Calculated properties

When LiGe2H3O5 (space group P1, #1) is calculated with DFT-PBEsol (remark: without LO-TO splitting), the top zone-centre optical mode is 3524 1/cm.

When Co2Cr (space group P63/mmc, #194) is calculated with vdW-DF2 (remark: without LO-TO splitting), the top zone-centre optical mode is 315 1/cm.

We ran DFT-HSE06 on NiSc2Mg2 (space group I4/mmm, #139) (-2% isotropic strain within the (001) plane) (remark: without LO-TO splitting) and found that its top zone-centre optical mode is 275 1/cm.

When LaCsSe2 (space group P-3m1, #164) is calculated with PET-OMat-S (machine-learned potential) (remark: without LO-TO splitting), the top zone-centre optical mode is 155 1/cm.

We ran rVV10 on C2HgN2 (space group I-42d, #122) (pressure: 2 GPa) (remark: without LO-TO splitting) and found that its top zone-centre optical mode is 2201 1/cm. In experiments on C2HgN2 (I-42d) at ambient pressure, the highest zone-centre phonon is 2194 cm⁻¹ (infrared spectroscopy).

When L12 MnNi3 (space group Pm-3m) is calculated with DFT-r2SCAN (remark: without LO-TO splitting), the top zone-centre optical mode is 299 1/cm.

When Ca3Hf2O7 (space group I4/mmm) is calculated with revPBE0 (remark: without LO-TO splitting), the top zone-centre optical mode is 785 1/cm.

We ran DFT-PBEsol on La2LiC3O9F (space group P-6m2, #187) (remark: without LO-TO splitting) and found that its top zone-centre optical mode is 1463 1/cm.

When InCuSr2O3Se (space group P4/nmm, #129) is calculated with HISS+SOC (remark: without LO-TO splitting), the top zone-centre optical mode is 646 1/cm.

We ran DFT-r2SCAN on indium antimonide-IV (space group Cmcm, #63) (uniaxially strained by +2.4% along [001]) (remark: without LO-TO splitting) and found that its top zone-centre optical mode is 152 1/cm. In experiments on unstrained InSb (zinc blende, F-43m), the highest zone-centre phonon is 180 cm⁻¹ (Raman spectroscopy).

When Al2GaN3 (space group Imm2, #44) (-2% isotropic strain within the (001) plane) is calculated with DFT-r2SCAN (remark: without LO-TO splitting), the top zone-centre optical mode is 754 1/cm.

When NiW2 (space group I4/mcm, #140) is calculated with DFT-PBEsol (remark: without LO-TO splitting), the top zone-centre optical mode is 359 1/cm.

When SnPt8Ge (space group C2/m, #12) is calculated with DFT-r2SCAN (remark: without LO-TO splitting), the top zone-centre optical mode is 240 1/cm.

We ran DFT-PBEsol on pyrochlore calcium pyrotantalate (uniaxially strained by -3% along [111]) (remark: without LO-TO splitting) and found that its top zone-centre optical mode is 941 1/cm.

When Ba2La4SO7 (space group R3m) (+4.5% biaxial strain in the (0001) plane, other dimensions held) is calculated with DFT-PBEsol (remark: without LO-TO splitting), the top zone-centre optical mode is 413 1/cm.

We ran DFT-PBEsol on CuNb4 (space group Fmmm, #69) (remark: without LO-TO splitting) and found that its top zone-centre optical mode is 227 1/cm.